Relaxed structures from a DFT study of In on Ti's site in TiO2 (P42/mnm)

They can include metastable forms and reference structures, such as a clean host or a free molecule. Learned potentials proposed many of the starting structures, and made any amorphous part.

A periodic cell (InO52Ti25, charge +1), relaxed in r2SCAN with forces of up to 0.16 eV/Å left:
78
Lattice="9.1927 0 -2.9531 0 4.5963 -8.8593 4.5963 9.1927 0" pbc="T T T"
In 9.12 4.631 -11.77
Ti 6.933 6.923 -10.353
O 10.111 8.27 -10.323
O 8.29 10.017 -10.35
Ti 11.505 11.438 -10.328
O 10.097 12.899 -10.293
O 8.206 5.547 -10.127
Ti 4.639 4.675 -8.853
O 1.491 5.988 -8.866
O 10.588 5.985 -8.86
O 3.231 7.789 -8.862
Ti 4.679 9.266 -8.907
O 10.573 10.58 -8.858
O 12.376 12.372 -8.855
Ti 9.217 4.61 -8.792
O 5.947 6.057 -8.835
O 7.779 7.824 -8.827
Ti 9.23 9.119 -8.804
O 6.05 10.615 -8.838
O 7.761 12.49 -8.825
O 5.494 3.716 -7.378
Ti 2.376 6.92 -7.384
Ti 6.893 6.876 -7.397
Ti 11.427 6.852 -7.369
O 5.502 8.3 -7.404
O 10.079 8.286 -7.36
O 3.703 10.098 -7.411
O 8.317 10.111 -7.392
O 12.864 10.088 -7.436
Ti 11.447 11.553 -7.424
O 3.723 5.508 -7.331
O 8.273 5.501 -7.341
Ti 6.881 11.539 -7.311
O 0.923 3.647 -7.248
Ti 4.595 9.132 -5.98
O 7.775 3.203 -5.921
Ti 4.61 4.61 -5.864
Ti 9.14 4.574 -5.864
O 6.011 6.019 -5.875
O 10.551 5.976 -5.909
O 3.193 7.797 -5.895
O 7.805 7.823 -5.905
Ti 9.188 9.321 -5.89
O 6.01 10.576 -5.894
O 10.564 10.633 -5.897
O 3.236 3.175 -5.843
O 12.891 10.08 -4.592
Ti 11.446 6.924 -4.454
Ti 6.975 6.994 -4.501
O 5.516 8.317 -4.521
Ti 2.235 2.239 -4.412
Ti 6.899 2.318 -4.426
O 0.879 3.663 -4.371
O 10.095 3.679 -4.437
O 5.553 3.784 -4.354
O 3.685 5.5 -4.426
O 8.225 5.463 -4.376
O 10.095 8.31 -4.448
O 8.296 10.09 -4.395
Ti 4.497 9.222 -3.11
O 6.038 1.394 -2.956
O 7.856 3.125 -2.954
O 3.181 3.192 -2.957
Ti 9.274 4.563 -2.957
O 12.32 7.717 -2.968
O 3.128 7.792 -2.988
O 7.89 7.764 -2.951
O 1.423 1.311 -2.918
Ti 4.434 4.536 -2.93
O 10.545 5.984 -2.948
Ti 9.249 9.162 -2.936
O 5.758 6.404 -2.776
O 5.456 7.65 -2.02
O 3.736 0.917 -1.49
O 5.531 3.775 -1.521
O 3.645 5.475 -1.453
Ti 2.317 2.253 -1.44
Ti 7.175 6.868 -1.376

A periodic cell (InO52Ti25, charge +1), relaxed in r2SCAN with forces of up to 0.18 eV/Å left:
78
Lattice="9.1927 0 -2.9531 0 4.5963 -8.8593 4.5963 9.1927 0" pbc="T T T"
O 10.069 7.668 -10.869
Ti 6.907 6.937 -10.356
O 8.376 9.968 -10.341
Ti 11.501 11.441 -10.295
O 10.088 12.884 -10.324
O 8.194 5.548 -10.151
Ti 4.695 4.599 -8.855
O 3.308 7.777 -8.86
Ti 4.671 9.18 -8.864
O 10.573 10.514 -8.863
O 6.017 10.62 -8.857
O 7.838 12.352 -8.863
O 12.38 12.359 -8.864
Ti 9.231 4.688 -8.822
O 5.94 6.036 -8.83
O 10.645 6.018 -8.844
O 7.785 7.825 -8.839
O 1.196 6.453 -8.696
Ti 9.031 9.31 -8.666
O 5.503 3.686 -7.385
O 3.682 5.429 -7.387
O 8.291 5.514 -7.381
Ti 6.908 6.882 -7.377
O 5.514 8.313 -7.358
O 10.056 8.301 -7.38
O 3.716 10.09 -7.385
O 12.91 10.111 -7.384
Ti 11.503 11.487 -7.399
Ti 6.875 11.616 -7.401
O 0.971 3.725 -7.28
Ti 2.602 6.91 -7.273
Ti 11.424 6.893 -7.311
O 8.244 10.104 -7.295
O 3.229 3.182 -5.875
O 7.746 3.21 -5.935
Ti 4.615 4.533 -5.857
Ti 9.163 4.503 -5.934
O 5.99 5.994 -5.912
O 10.559 6 -5.918
O 7.8 7.781 -5.892
O 3.194 7.877 -5.851
Ti 4.641 9.263 -5.921
O 6.003 10.608 -5.897
O 10.541 10.586 -5.931
Ti 9.247 9.149 -5.799
O 12.83 10.154 -4.595
O 10.115 3.722 -4.51
O 8.263 5.462 -4.459
Ti 6.863 6.923 -4.466
Ti 6.838 2.236 -4.428
Ti 2.279 2.25 -4.441
O 0.9 3.684 -4.427
O 5.485 3.702 -4.421
O 3.714 5.518 -4.436
Ti 11.472 6.812 -4.385
O 5.515 8.298 -4.445
O 10.09 8.271 -4.391
O 8.287 10.074 -4.403
Ti 9.109 4.635 -3.051
O 3.233 3.225 -2.969
O 7.733 3.176 -2.998
Ti 4.629 4.692 -2.959
O 7.849 7.739 -2.967
Ti 4.563 9.171 -2.988
In 9.103 0.037 -2.945
O 1.435 1.426 -2.924
O 5.982 1.379 -2.934
O 10.578 5.89 -2.929
O 6.021 5.99 -2.948
O 12.291 7.696 -2.945
O 3.203 7.78 -2.925
Ti 9.137 9.177 -2.893
Ti 2.392 2.418 -1.568
O 5.601 8.311 -1.565
O 5.513 3.731 -1.483
O 3.696 5.488 -1.47
Ti 6.88 6.953 -1.473
O 3.633 0.872 -1.435

A periodic cell (InO128Ti63, charge +1), relaxed in r2SCAN with forces of up to 0.11 eV/Å left:
192
Lattice="-9.1927 -9.1927 0 9.1927 -9.1927 0 0 -9.1927 11.8124" pbc="T T T"
In -0.039 -18.373 0.04
O 3.206 -15.178 0.006
Ti 0.019 -13.801 0.001
O 1.403 -12.395 -0.001
O 5.957 -12.399 0.006
O -1.388 -10.596 0.001
O -6.025 -10.501 0.038
Ti 4.596 -9.194 0.006
Ti -4.541 -9.138 0.017
O -3.18 -7.773 0.014
O -1.375 -5.991 -0.001
O 3.211 -5.992 0.004
O 1.454 -3.179 0.013
Ti -4.54 -13.842 0.056
Ti -2.278 -16.119 1.478
Ti 2.329 -16.076 1.486
O -3.689 -14.7 1.498
O 0.903 -14.697 1.488
O -5.467 -12.892 1.471
O -0.897 -12.902 1.47
O 3.692 -12.892 1.484
Ti -2.291 -11.501 1.479
Ti 2.318 -11.483 1.456
Ti 6.894 -11.51 1.486
O -3.692 -10.093 1.473
O 0.909 -10.086 1.458
O 5.496 -10.087 1.486
O -5.467 -8.274 1.497
O -0.897 -8.284 1.463
O 3.703 -8.287 1.47
Ti 2.298 -6.889 1.481
Ti -2.257 -6.846 1.494
O -3.688 -5.494 1.479
O 0.907 -5.485 1.481
O -0.883 -3.69 1.486
Ti -6.93 -11.489 1.557
O -8.258 -10.152 1.624
O -0.954 -17.433 1.673
Ti 4.611 -13.796 2.941
O 1.398 -12.389 2.94
O -1.394 -10.593 2.94
Ti -0.006 -9.178 2.905
O -3.189 -7.784 2.95
O 1.403 -7.795 2.944
Ti 0.018 -18.378 3.035
O -3.22 -16.958 2.991
O 1.41 -16.983 2.97
O 3.206 -15.18 2.968
O -1.412 -15.148 2.974
Ti -4.612 -13.768 2.971
Ti -0.009 -13.796 2.96
O -7.773 -12.414 2.994
O -3.193 -12.394 2.955
O 5.991 -12.402 2.968
O -5.964 -10.608 2.99
O 3.199 -10.589 2.95
O 7.788 -10.605 2.969
Ti -4.583 -9.194 2.963
Ti 4.612 -9.178 2.955
O -1.396 -5.979 2.966
O 3.202 -5.989 2.954
Ti 0.006 -4.598 2.968
O 3.691 -17.483 4.436
Ti 2.294 -16.084 4.44
Ti -2.279 -16.041 4.422
O -3.695 -14.681 4.444
O 0.907 -14.67 4.442
O 5.486 -14.68 4.448
O -5.5 -12.898 4.448
O -0.876 -12.868 4.446
O 3.689 -12.881 4.422
O 8.295 -12.894 4.444
Ti -2.293 -11.486 4.429
Ti 2.28 -11.514 4.371
Ti 6.905 -11.488 4.434
O -3.687 -10.08 4.439
O 0.905 -10.101 4.388
O 5.507 -10.083 4.432
O -0.904 -8.286 4.39
O 3.7 -8.292 4.438
Ti -2.32 -6.9 4.434
Ti 2.303 -6.895 4.431
O 0.902 -5.5 4.437
O 0.913 -19.282 4.49
O -0.904 -17.475 4.48
Ti -6.877 -11.485 4.475
Ti 0.009 -9.218 5.811
O 1.403 -21.591 5.926
O -1.389 -19.79 5.919
O 3.203 -19.788 5.927
Ti -0.002 -18.377 5.945
Ti 4.585 -18.378 5.909
Ti -4.548 -18.344 5.899
O -3.19 -16.963 5.911
O 5.986 -16.981 5.905
O 1.382 -16.948 5.936
O -5.994 -15.204 5.918
O -1.37 -15.174 5.934
O 3.197 -15.171 5.915
Ti -9.19 -13.797 5.917
Ti -4.601 -13.802 5.919
Ti 0.029 -13.752 5.929
Ti 4.564 -13.747 5.887
O -3.211 -12.393 5.889
O 1.427 -12.36 5.92
O 5.975 -12.381 5.923
O -1.409 -10.586 5.897
O 3.232 -10.574 5.881
O 1.392 -7.794 5.887
O -1.4 -6 5.905
Ti 2.394 -11.378 7.297
O 0.93 -10.07 7.272
O -0.915 -8.298 7.316
O -0.897 -22.088 7.388
Ti -2.288 -20.686 7.388
Ti 2.298 -20.694 7.405
O -3.662 -19.266 7.374
O 0.909 -19.277 7.405
O -5.484 -17.497 7.384
O -0.908 -17.48 7.407
O 3.68 -17.473 7.383
Ti -6.905 -16.125 7.384
Ti -2.309 -16.09 7.365
Ti 6.864 -16.055 7.369
Ti 2.294 -16.047 7.397
O -8.296 -14.716 7.393
O -3.692 -14.697 7.387
O 5.495 -14.678 7.363
O -5.502 -12.897 7.389
O -0.912 -12.87 7.383
O 3.648 -12.895 7.426
Ti -2.349 -11.486 7.371
O -3.724 -10.088 7.38
O 0.954 -14.572 7.458
Ti -0.075 -9.175 8.69
O 5.986 -16.985 8.84
O -6 -15.2 8.837
O 7.792 -15.192 8.84
Ti 4.653 -13.823 8.844
O -3.22 -12.414 8.841
O -1.473 -10.578 8.821
Ti 0.001 -23.001 8.864
O -3.2 -21.59 8.864
O 1.393 -21.588 8.866
O -1.389 -19.789 8.872
O 3.194 -19.783 8.867
Ti -4.546 -18.374 8.861
Ti 0.003 -18.377 8.867
Ti 4.573 -18.36 8.857
O -7.768 -17.072 8.877
O -3.174 -16.98 8.866
O 1.384 -16.953 8.867
O -1.398 -15.171 8.867
O 3.234 -15.2 8.872
Ti -4.613 -13.812 8.861
Ti -0.143 -13.81 8.883
O 3.283 -10.61 8.856
O 1.172 -11.986 9.023
O 0.861 -10.748 9.782
O 8.319 -17.515 10.172
O 0.907 -23.897 10.33
O -0.899 -22.102 10.344
O 3.686 -22.091 10.33
Ti -2.281 -20.691 10.345
Ti 2.298 -20.692 10.329
O 0.91 -19.278 10.336
O 5.472 -19.287 10.328
O -5.45 -17.47 10.331
O -0.904 -17.48 10.338
O 3.693 -17.476 10.346
Ti -6.875 -16.105 10.334
Ti 2.302 -16.064 10.337
Ti 6.915 -16.109 10.321
O -3.696 -14.698 10.336
O 5.53 -14.712 10.336
O 0.936 -14.61 10.305
O 3.723 -12.941 10.328
Ti -2.354 -11.488 10.32
O -3.686 -19.289 10.363
Ti -2.297 -16.082 10.372
O -0.942 -12.898 10.365
Ti 2.59 -11.505 10.437
O -1.363 -24.432 11.807
Ti 4.594 -22.974 11.807
O -3.191 -21.596 11.81
O 3.205 -19.79 11.808
Ti 0.011 -18.383 11.794
O -7.699 -16.992 11.803
O 1.391 -16.963 11.804
O 6.038 -17.023 11.803
Ti 0.063 -13.733 11.811
O -1.459 -10.669 11.796

A periodic cell (InO52Ti25, charge +1), relaxed in HSE06 with forces of up to 0.12 eV/Å left:
78
Lattice="9.1927 0 -2.9531 0 4.5963 -8.8593 4.5963 9.1927 0" pbc="T T T"
In 9.097 4.646 -11.757
Ti 6.939 6.924 -10.354
O 8.292 10.017 -10.353
O 10.104 8.271 -10.323
Ti 11.505 11.433 -10.332
O 10.097 12.907 -10.295
O 8.207 5.553 -10.116
Ti 4.642 4.672 -8.854
O 1.488 5.989 -8.868
O 10.594 5.986 -8.856
O 3.219 7.782 -8.862
Ti 4.685 9.283 -8.907
O 10.579 10.587 -8.856
O 12.372 12.367 -8.854
Ti 9.224 4.613 -8.788
O 5.951 6.053 -8.831
O 7.769 7.821 -8.822
Ti 9.228 9.116 -8.802
O 6.051 10.619 -8.832
O 7.765 12.475 -8.826
O 5.493 3.72 -7.374
Ti 11.427 6.848 -7.368
Ti 2.379 6.925 -7.389
Ti 6.888 6.868 -7.397
O 5.495 8.301 -7.402
O 10.076 8.289 -7.367
O 3.704 10.097 -7.406
O 8.326 10.101 -7.387
O 12.868 10.079 -7.432
Ti 11.44 11.563 -7.428
O 0.92 3.655 -7.251
O 3.724 5.503 -7.336
O 8.278 5.495 -7.341
Ti 6.871 11.549 -7.306
Ti 4.593 9.119 -5.986
O 7.771 3.199 -5.918
Ti 4.603 4.614 -5.861
Ti 9.139 4.575 -5.861
O 6.017 6.022 -5.875
O 10.559 5.982 -5.907
O 3.19 7.788 -5.899
O 7.803 7.815 -5.902
Ti 9.194 9.332 -5.89
O 6.012 10.586 -5.892
O 10.571 10.634 -5.898
O 3.226 3.176 -5.845
O 12.897 10.077 -4.595
Ti 6.983 7 -4.506
O 5.513 8.324 -4.528
Ti 2.23 2.233 -4.415
Ti 6.895 2.325 -4.429
O 0.875 3.672 -4.37
O 10.089 3.681 -4.434
O 5.539 3.779 -4.363
O 3.689 5.493 -4.423
O 8.239 5.46 -4.378
Ti 11.446 6.93 -4.449
O 10.099 8.314 -4.445
O 8.303 10.088 -4.4
Ti 4.49 9.225 -3.116
O 6.045 1.399 -2.956
O 7.843 3.124 -2.955
O 3.179 3.187 -2.954
Ti 9.283 4.565 -2.96
O 12.32 7.71 -2.965
O 3.121 7.783 -2.988
O 7.896 7.767 -2.957
O 1.427 1.321 -2.924
Ti 4.426 4.518 -2.928
O 10.551 5.981 -2.947
Ti 9.25 9.162 -2.938
O 5.771 6.417 -2.78
O 5.471 7.635 -2.041
O 3.736 0.91 -1.487
O 5.518 3.776 -1.511
O 3.652 5.471 -1.455
Ti 2.314 2.244 -1.426
Ti 7.181 6.87 -1.38

A periodic cell (InO52Ti25, charge +1), relaxed in DD-RSH-CAM:
78
Lattice="9.1927 0 -2.9531 0 4.5963 -8.8593 4.5963 9.1927 0" pbc="T T T"
In 9.095 4.648 -11.755
Ti 6.937 6.924 -10.346
O 10.107 8.274 -10.328
O 8.313 10.028 -10.336
Ti 11.503 11.434 -10.331
O 10.083 12.902 -10.299
O 8.213 5.558 -10.118
Ti 4.646 4.674 -8.851
O 1.493 5.993 -8.874
O 10.608 5.976 -8.852
O 3.226 7.773 -8.859
Ti 4.68 9.276 -8.91
O 12.368 12.366 -8.862
Ti 9.222 4.611 -8.794
O 5.958 6.056 -8.825
O 7.777 7.819 -8.827
Ti 9.232 9.118 -8.798
O 6.061 10.615 -8.848
O 10.593 10.577 -8.848
O 7.766 12.472 -8.823
O 5.497 3.717 -7.37
Ti 2.374 6.919 -7.39
Ti 6.892 6.875 -7.393
Ti 11.432 6.853 -7.367
O 5.503 8.306 -7.402
O 10.078 8.282 -7.364
O 3.709 10.085 -7.419
O 8.331 10.101 -7.383
O 12.875 10.079 -7.438
Ti 11.447 11.56 -7.423
O 3.731 5.5 -7.343
O 8.289 5.497 -7.341
Ti 6.869 11.544 -7.313
O 0.922 3.648 -7.245
Ti 4.591 9.123 -5.985
O 3.21 3.184 -5.854
O 7.764 3.204 -5.908
Ti 4.602 4.614 -5.864
Ti 9.14 4.578 -5.866
O 6.023 6.023 -5.881
O 10.569 5.975 -5.903
O 3.189 7.787 -5.906
O 7.797 7.822 -5.893
Ti 9.199 9.322 -5.891
O 6.021 10.578 -5.896
O 10.581 10.627 -5.902
O 12.893 10.07 -4.601
Ti 6.977 7.003 -4.502
O 5.501 8.32 -4.525
Ti 2.227 2.236 -4.418
Ti 6.893 2.321 -4.426
O 0.868 3.667 -4.372
O 10.08 3.689 -4.421
O 5.519 3.766 -4.372
O 3.697 5.498 -4.418
O 8.238 5.468 -4.384
Ti 11.441 6.928 -4.446
O 10.096 8.323 -4.434
O 8.304 10.097 -4.403
Ti 4.487 9.221 -3.116
O 7.833 3.134 -2.955
O 3.154 3.195 -2.958
Ti 9.272 4.568 -2.955
O 10.542 5.992 -2.953
O 12.319 7.697 -2.959
O 3.121 7.787 -2.989
O 7.889 7.771 -2.961
O 1.417 1.328 -2.925
O 6.041 1.405 -2.945
Ti 4.41 4.509 -2.928
Ti 9.242 9.174 -2.936
O 5.79 6.418 -2.775
O 5.487 7.639 -2.045
O 3.738 0.908 -1.48
O 5.504 3.773 -1.522
O 3.653 5.473 -1.457
Ti 2.309 2.248 -1.43
Ti 7.187 6.868 -1.378
